According to MEAM (force field), MoPt2 (Immm, No. 71) (+2.4% biaxial strain parallel to (001), zero out-of-plane strain) has a strain energy of 28.63 meV/atom and an average in-plane stress (tensile positive) of 11.83 GPa. According to PW91, GaAlO3 (R3, No. 146) (biaxially strained by +2.25% in the (0001) plane) has a calculated energy band gap of 3.14 eV. Experiment gives GaAlO3 (alloy, R-3c) a band gap of 6.45 eV (film, XPS energy-loss onset). At the PBEsol+D3(BJ) level, ordered GaTe0.5Se0.5 (P-6m2, No. 187) (uniaxial [1-100] strain of +0.8%) shows a strain energy of 0.360 meV/atom and a stress along the uniaxial loading direction (positive for tension) of 0.622 GPa. According to GGA-PBEsol, Ba2NbSnO6 (P4/mmm, No. 123) (biaxially strained by -2.25% in the (001) plane) has a V/N of 13.8 A^3/atom.